DFT results

Q: What does DFT (r2SCAN) give for Ag2PbHfO4 [P-3m1]?
A: The volume is 16.2 Å³/atom.

Q: What does DFT (r2SCAN) give for Sc2TlP3 [P-6m2]?
A: The density is 5.197 g/cm³, the mean distance to the nearest neighbour is 2.696 Å, the lattice constant a is 3.832 Å, the lattice constant c is 9.732 Å and the mean distance from the Tl site to its 6 nearest neighbours is 2.852 Å.

Task: estimate the DFT (PBEsol) result for Hg2STe [R3m].
Answer: density 7.776 g/cm³, mean distance to the nearest neighbour 2.615 Å, lattice constant a 4.384 Å, lattice constant c 21.59 Å and mean distance from the Hg site to its 4 nearest neighbours 2.695 Å

Q: What does DFT (PBE) give for Al2AsSb [R3m]?
A: The lowest optical phonon at the zone centre (negative if imaginary) is 60.18 cm⁻¹.

Task: estimate the DFT (PBE) result for Y2GaBN4 [P3m1] (at 3 GPa).
Answer: lattice constant a 3.456 Å, lattice constant c 10.54 Å, density 4.788 g/cm³, mean distance to the nearest neighbour 1.886 Å and mean distance from the B site to its 4 nearest neighbours 1.888 Å

Q: What does DFT (r2SCAN) give for a 2D sheet of BiSbSeTe2 (uniaxial strain of +4.5% in the sheet plane, transverse to the shortest primitive vector, no Poisson relaxation)?
A: The mean distance to the nearest neighbour is 3.023 Å, the height between the outermost atoms is 7.013 Å, the shortest distance from Sb to its first shell of neighbours is 2.988 Å and the longest distance from Sb to its first shell of neighbours is 3.126 Å.

Task: estimate the WC result for GeTe2 [P42/mnm].
Answer: volume 29.7 Å³/atom

Task: estimate the hybrid DFT (HSE06) result for a 2D sheet of GeSSe (in-plane εxx = εyy = +4%) (remark: doubtful).
Answer: ionization energy 7.00 eV

Task: estimate the DFT (PBEsol) result for TaVN2 [P-6m2].
Answer: elastic constant C44 252.2 GPa, Poisson's ratio (Hill average) 0.209, longitudinal speed of sound in a polycrystal 7.833 km/s, transverse speed of sound in a polycrystal 4.753 km/s and elastic Debye temperature 735.8 K

Task: estimate the DFT (r2SCAN) result for HfZr3N4 [Cmmm] (+1.6% (010) biaxial strain).
Answer: calculated band gap 0.00 eV

Q: What does DFT (PBE) give for LuIn2GaO6 [R3]?
A: The density is 7.567 g/cm³, the mean distance to the nearest neighbour is 2.079 Å, the lattice constant a is 5.454 Å, the lattice constant c is 14.57 Å and the mean distance from the Lu site to its 6 nearest neighbours is 2.226 Å.

Q: What does SevenNet-l3i5+D3(BJ) (machine-learned potential) give for a 2D sheet of CdZnF4?
A: The mean in-plane Young's modulus of the sheet is 42.82 N/m.

Task: estimate the DFT (LDA) result for a sheet of GeF4.
Answer: electron affinity 6.25 eV

Task: estimate the DFT (PBE) result for cubic perovskite NdCoO3 [Pm-3m].
Answer: volume 10.9 Å³/atom
Measurements on it find a volume of 10.72 Å³/atom (diffraction).

Q: What does MACE-MPA-0+D3(BJ) (machine-learned potential) give for Cs2Sn2Cl3Br3 [P-4m2] (+3.6% uniaxial strain along [100])?
A: The volume is 37.6 Å³/atom.

Q: What does DFT (PBE) give for In3NPAs [P3m1]?
A: The energy of formation is 0.05 eV/atom.

Q: What does WC give for Ir3Ni3GeSi2 [P-6]?
A: The calculated band gap is 0.00 eV.

Q: What does PBE+U give for Cr2Ga2GeO8 [C2/m]?
A: The energy of formation is -2.02 eV/atom.

Task: estimate the DFT (PBEsol) result for Co2HfGa2 [I4/mmm] (+1% strain applied along the [001] axis).
Answer: mean transverse strain -0.388 %

Task: estimate the DFT (PBEsol) result for Cd3Ga2O6 [R3m] (-1.5% strain applied along the [11-20] axis).
Answer: lattice constant a 3.351 Å, lattice constant c 45.47 Å, density 6.544 g/cm³, mean distance to the nearest neighbour 2.057 Å, shortest distance from O to its first shell of neighbours 1.918 Å and longest distance from O to its first shell of neighbours 2.207 Å

Q: What does PET-OMAD-S+D3(BJ) (machine-learned potential) give for Ga3AlSb4 [P3m1]?
A: The bulk modulus is 54 GPa.

Q: What does PET-MAD-S 1.6 (machine-learned potential) give for ZrTiO4 [Pmn21] (-1% biaxial strain in the (001) plane)?
A: The volume is 18.8 Å³/atom.

Task: estimate the DFT (PBEsol) result for K2LiTe3 [Cmcm].
Answer: density 3.779 g/cm³, mean distance to the nearest neighbour 3.171 Å, lattice constant a 14.93 Å, lattice constant b 8.958 Å, lattice constant c 6.148 Å and mean distance from the K site to its 6 nearest neighbours 3.486 Å

Task: estimate the DFT (PBEsol) result for CoFe [Cmmm].
Answer: net moment 2.16 μB/atom
Experiment gives CoFe (Pm-3m) a saturation moment per atom of 2.42 μB (ordered alloy).

Q: What does r²SCAN+rVV10 give for Rb2PtH4 [I4/mmm]?
A: The volume is 20.2 Å³/atom.

Task: estimate the DFT (PBEsol) result for Co3SeGe2S [R3m] (keeping the Co3SeSn2S lattice).
Answer: mean distance to the nearest neighbour 2.304 Å and mean distance from the Ge site to its first shell of neighbours 2.699 Å

Q: What does DFT (r2SCAN) give for TiHfCN [R-3m]?
A: The calculated band gap is 0.00 eV.

Q: What does PBE+D3(BJ) give for AsSb3Se2Te4 [Pm] (remark: doubtful: the gap is so narrow that the bands may be inverted)?
A: The mean electron mass is 0.17 m_e.

Q: What does DFT (PBEsol) give for SrCaO2 [Pnma]?
A: The volume is 15.6 Å³/atom.

Q: What does PET-OMAD-S (machine-learned potential) give for HfSF2 [P4/mmm]?
A: The elastic constant C44 is 24.18 GPa, the Poisson's ratio (Hill average) is 0.299, the longitudinal speed of sound in a polycrystal is 5.656 km/s, the transverse speed of sound in a polycrystal is 3.028 km/s and the elastic Debye temperature is 368.5 K.

Q: What does DFT (PBEsol) give for Co3Sn2Te2 [R-3m]?
A: The volume is 17.9 Å³/atom.

Task: estimate the PBE+D3(BJ) result for TaMo3S8 [Imm2] (+0.5% strain applied along the [010] axis).
Answer: volume 17.6 Å³/atom